Calculated properties

D03 Mn$_{3}$Ge by PBEsol (remark: doubtful) => density of states within about 0.4 eV of the Fermi level 0.776 states/eV per atom, spin polarisation near the Fermi level 77.19 %, largest spin moment on one atom 2.575 μB; vs measured: Mn3Ge (hexagonal, breathing kagome, P63/mmc): ordered moment 2.2 μB (for Mn, 10 K, polarized neutron diffraction)
tetragonal TiTaNbC$_{3}$ (I4mm, No. 107) by r2SCAN => density of states within about 0.4 eV of the Fermi level 0.314 states/eV per atom
C15 LaRu$_{2}$ (Fd-3m, No. 227), copper on the ruthenium site, substitution level 1/16 by PBE => density of states within about 0.4 eV of the Fermi level 1.288 states/eV per atom
Hf3Zr2N5 (R-3m), O substituting for N (next to 6 Hf), 20% O by rev-vdW-DF2 => density of states within about 0.4 eV of the Fermi level 0.341 states/eV per atom
orthorhombic LiB$_{2}$C$_{4}$ (Cmmm, No. 65), neutral boron monovacancy, simulation box of 28 atoms by PBE+D3(BJ) => density of states within about 0.4 eV of the Fermi level 0.117 states/eV per atom
trigonal InAl$_{5}$As$_{6}$ (P-3m1, No. 164) by PBE => density of states within about 0.4 eV of the Fermi level 0.313 states/eV per atom
trigonal ZrTa$_{2}$C$_{3}$ (P-3m1, No. 164), neutral interstitial hydrogen, simulation box of 24 atoms by r2SCAN => density of states within about 0.4 eV of the Fermi level 0.281 states/eV per atom
WMo7N8 (Cm) by r2SCAN => density of states within about 0.4 eV of the Fermi level 0.358 states/eV per atom
rhombohedral AgAl$_{6}$ (R-3, No. 148) by PBEsol => density of states within about 0.4 eV of the Fermi level 0.378 states/eV per atom
InFe$_{3}$O$_{4}$Cl$_{4}$, 2D form by LDA (remark: not the ground state; doubtful) => density of states within about 0.4 eV of the Fermi level 0.728 states/eV per atom, spin polarisation near the Fermi level -33.58 %
L10 NiFe (P4/mmm), neutral Fe vacancy, 32-atom cell by r2SCAN => density of states within about 0.4 eV of the Fermi level 0.648 states/eV per atom, spin polarisation near the Fermi level -59.93 %, net spin moment of the cell 54.63 μB, largest spin moment on one atom 3.099 μB
tetragonal Zr$_{4}$Ti$_{4}$N$_{5}$ (P-4m2, No. 115), carbon on the nitrogen site (next to 2 Ti and 4 Zr), dopant: C, 10% by r2SCAN => density of states within about 0.4 eV of the Fermi level 0.557 states/eV per atom
tetragonal SrN$_{2}$ (strontium diazenide) (I4/mmm, No. 139), neutral strontium monovacancy, simulation box of 24 atoms by PBE => density of states within about 0.4 eV of the Fermi level 0.532 states/eV per atom
tetragonal KNaGa$_{3}$ (I4/mmm, No. 139) by LDA => density of states within about 0.4 eV of the Fermi level 0.199 states/eV per atom, shear modulus (Hill average) 15.21 GPa, Young's modulus (Hill average) 39.40 GPa, elastic constant C11 90.85 GPa, elastic constant C12 16.10 GPa, elastic constant C13 9.66 GPa
trigonal TiMoN$_{2}$ (P-3m1, No. 164), carbon on the nitrogen site, substitution level 1/18 by vdW-DF-C09 => density of states within about 0.4 eV of the Fermi level 0.387 states/eV per atom
ThSc3As4 (Pm-3m), Sn substituting for As (next to 6 Sc), 12.5% Sn by PBEsol+SOC => density of states within about 0.4 eV of the Fermi level 0.316 states/eV per atom
hexagonal MnNiGe (P6$_{3}$/mmc, No. 194), gold on the nickel site, dopant: Au, 25% by r2SCAN => density of states within about 0.4 eV of the Fermi level 0.487 states/eV per atom, spin polarisation near the Fermi level -26.25 %, net spin moment of the cell 15.54 μB, largest spin moment on one atom 3.982 μB
cubic Ti$_{3}$Sb, lead on the antimony site, substitution level 1/8 by BLYP => density of states within about 0.4 eV of the Fermi level 1.474 states/eV per atom
HfZr2N3 (C2/m) by r2SCAN+D3(BJ)-ATM => density of states within about 0.4 eV of the Fermi level 0.304 states/eV per atom
BaMg4Si3 (P4/mmm), Ge substituting for Si (9-fold site), 8.33% Ge by PBE => density of states within about 0.4 eV of the Fermi level 0.169 states/eV per atom
anti-ThCr2Si2-type La$_{2}$BiO$_{2}$ by vdW-DF => density of states within about 0.4 eV of the Fermi level 0.173 states/eV per atom
triclinic Cu$_{2}$Al$_{5}$ (P-1, No. 2), silicon on the aluminum site (next to 8 Al and 4 Cu), substitution level 1/25 by LDA => density of states within about 0.4 eV of the Fermi level 0.328 states/eV per atom
hexagonal Ca$_{2}$Y$_{2}$CAs$_{2}$ (P-6m2, No. 187) by PBE (remark: doubtful: the average over energy may be far from the value at the Fermi level itself, and can even change the other way) => density of states within about 0.4 eV of the Fermi level 0.179 states/eV per atom
AuGaAl (I-4m2), Si substituting for Ga, under +4.5% of biaxial strain in the (001) plane, 1 in 8 by LDA => density of states within about 0.4 eV of the Fermi level 0.293 states/eV per atom